Formula & Space group & System & Theory & Remark & Volume [Å³/atom] & observed \\
\hline
LuSbCl$_6$ & C2, No. 5 & - & rVV10 & - & 29.2 & - \\
spinel CdIn2O4 & Fd-3m & +1.2% biaxial strain in the (111) plane & r2SCAN meta-GGA & - & 14.1 & unstrained CdIn2O4 (Fd-3m): volume 13.75 Å³/atom (diffraction) \\
LaZrNO2 & I212121 & - & vdW-DF-cx & - & 14.1 & - \\
Mg2PtAuGa & C2/c & - & DFT (PBEsol) & - & 18.0 & - \\
CsKF$_2$ & R$\bar{3}$m, No. 166 & - & DFT-LDA & - & 20.6 & - \\
ZrMoSe$_4$ & P$\bar{6}$m2, No. 187 & - & DFT-LDA & - & 21.3 & - \\
BaSnTe$_2$ & P4/mmm, No. 123 & - & r2SCAN meta-GGA & - & 38.8 & - \\
3R-WSe$_2$ & - & +1% (0001) biaxial strain & HSE06+D3(BJ) & - & 19.2 & unstrained WSe2 (P63/mmc): volume 20.15 Å³/atom (diffraction) \\
LiBa$_2$AgSb$_2$ & P$\bar{6}$m2, No. 187 & - & DFT (PBEsol) & - & 30.5 & - \\
LiAlS$_2$ & I$\bar{4}$2d, No. 122 & - & r²SCAN+rVV10 & - & 19.6 & - \\
Ti$_2$VB$_2$ & P4/mbm, No. 127 & - & PET-MAD-S 1.6 (machine-learned potential) & - & 11.2 & - \\
Ca$_3$PbS$_4$ & P4/mmm, No. 123 & - & rev-vdW-DF2 & - & 23.9 & - \\
GeO$_2$ & Pna2$_1$, No. 33 & - & DFT (PBEsol) & doubtful: two programs disagree under PBEsol & 15.6 & GeO2 (P42/mnm): volume 9.26 Å³/atom (diffraction) \\
TiRh$_5$ & Cmmm, No. 65 & +2% uniaxial strain parallel to [001] & r²SCAN+SOC & - & 14.0 & - \\
YCo2Ni2Sn & Cmmm & - & rVV10 & - & 15.6 & - \\
SrRh2Sb2 & P3221 & - & PET-MAD-S 1.6 (machine-learned potential) & - & 24.9 & - \\
ZnCuIr$_4$Sn$_4$ & C2/m, No. 12 & - & DFT (PBEsol) & - & 17.7 & - \\
Ge2SSeTe2 & Pm, No. 6 & - & rVV10 & - & 29.7 & - \\
Na$_2$LaBiSe$_3$S & Pm, No. 6 & - & r2SCAN meta-GGA & - & 27.0 & - \\
HfZrSnS6 & R3 & - & rVV10 & - & 23.4 & - \\
K$_2$HgF$_5$ & P4/mmm, No. 123 & - & DFT (PBEsol) & - & 19.6 & - \\
BeMg3TeS3 & R3m & - & DFT (PBEsol) & - & 22.4 & - \\
Y$_2$ScIn$_2$ & Immm, No. 71 & - & DFT (PBEsol) & - & 26.6 & - \\
Au$_2$CdSiSe$_2$Te$_2$ & Fmm2, No. 42 & - & PET-MAD-S 1.6+D3(BJ) (machine-learned potential) & - & 27.4 & - \\